## Al3PSe3 (No. 36)
DFT-r2SCAN results
bulk modulus B0: 53 GPa

## BiY4Sb3 (No. 221)
DFT-r2SCAN results
total magnetic moment per atom: 0.00 μB/atom

## ReSc3C4 (No. 71)
DFT-r2SCAN results
bulk modulus B0: 203 GPa

## Ir3SrKSi3 (No. 129)
r2SCAN+rVV10 results
computed band gap: 0.00 eV

## LiTi2O2N (P63/mmc), (0001) surface
DFT-r2SCAN results
surface energy γ: 1.04 J m⁻²

## Zr4CAs(023) surface (No. 36)
DFT-r2SCAN results
surface energy γ: 1.63 J m⁻²

## Be3B13N15(0001) surface (No. 160)
DFT-r2SCAN results
remark: may be polar
surface energy γ: 2.76 J m⁻²

## 2H-MoTe2 (P63/mmc)
DFT-HSE06 results
computed band gap: 1.19 eV
expt.: band gap 1.0 eV (indirect, bulk)

## ordered In1.5Ga0.5S3 (No. 141)
r2SCAN+rVV10 results
crystallographic density Dx: 4.49 g cm⁻³
E_compound − E_competing phases: 18 meV atom⁻¹
crystal binding energy relative to isolated atoms: 3.71 eV atom⁻¹

## Co8AgLi7C32O32 (No. 160)
DFT-r2SCAN results
V/N: 17.2 Å³/atom

## MoSc23Se24S24(011) surface (No. 1)
DFT-r2SCAN results
surface energy γ: 0.23 J m⁻²

## Os4RuFe3 (No. 38)
DFT-r2SCAN results
largest local moment: 2.54 μ_B
magnetization: 0.00 T
abs(P(EF)): 0.00 %
ferromagnetic stabilization energy relative to the lowest competing magnetic order: -197 meV per magnetic atom

## Rh2Sc5 (No. 15)
DFT-r2SCAN results
shear elastic modulus: 22 GPa
Young's modulus of elasticity: 60 GPa

## InRh3Te2S3 (P212121), (100) surface
r2SCAN+rVV10 results
surface energy γ: 1.02 J m⁻²

## SnIn2ZnN4 (No. 31)
DFT-r2SCAN results
crystallographic density Dx: 6.72 g cm⁻³
E_compound − E_competing phases: 6 meV atom⁻¹
crystal binding energy relative to isolated atoms: 3.67 eV atom⁻¹

## MoO3 (No. 198)
DFT-HSE06 results
computed band gap: 4.09 eV
expt.: MoO3 (orthorhombic alpha-MoO3, Pnma): band gap 3.2 eV

## Al4CoFe3 (No. 123)
DFT-r2SCAN results
V/N: 12.2 Å³/atom

## ThTe2 (No. 164), start: r²SCAN
G₀W₀@r2SCAN results
smallest direct quasiparticle gap from G0W0 on top of r2SCAN: 2.51 eV
energy of the minimum direct gap above Eg in r²SCAN-based G₀W₀: 0.39 eV

## Bi4SnRh4Sb3 (No. 1)
r2SCAN+rVV10 results
formation energy per atom: -0.35 eV atom⁻¹

## Ga2Ru5Zr2 (No. 63)
DFT-r2SCAN results
formation energy per atom: -0.47 eV atom⁻¹

## ordered Na0.5Li0.5BaB6Se (No. 20)
DFT-HSE06 results
computed band gap: 0.98 eV

## Zr11C8 (No. 10)
DFT-r2SCAN results
crystallographic density Dx: 5.87 g cm⁻³
crystal binding energy relative to isolated atoms: 7.30 eV atom⁻¹
N(EF): 0.268 per eV per atom

## Ga4Sc2O9 (No. 12), carriers: electrons
HSE06 with spin-orbit coupling where it matters results
me*: 0.42 m0

## Zn12Cd11BO23N (No. 146)
B3LYP results
V/N: 13.8 Å³/atom

## ordered Sn1.5Ge0.5O3 (No. 146)
evGW0 results
computed band gap: 4.48 eV

## AlNa2F5 (No. 63), calcium incorporated on the sodium sublattice (CaNa)
the study of a defect (r2SCAN, against HSE06's band edges, with one trapped carrier's self-interaction removed) results
ΔHf of the defect at EF = E_VBM + Eg/2 in its most favorable growth limit: -1.46 eV

## CoFe5HfSc2 (No. 166)
DFT-r2SCAN results
computed band gap: 0.00 eV

## ZnIn6Al2SnN10 (P1), compare: mixture
RPBE results
volume calculated with the RPBE functional: 14.73 Å³/atom
RPBE formation energy: -0.032 eV atom⁻¹

## In2TlF7 (No. 71)
DFT-HSE06 results
computed minimum direct energy gap: 5.07 eV
computed electronic band gap Eg with SOC included: 5.03 eV

## Mo6LaTe8(10-11) surface (No. 148)
DFT-r2SCAN results
WF: 4.44 eV

## GaIn5Pt3Rb (No. 59)
DFT-r2SCAN results
formation energy per atom: -0.50 eV atom⁻¹

## CuBaO2(131) surface (No. 63)
r2SCAN+U+rVV10 results
surface energy γ: 0.96 J m⁻²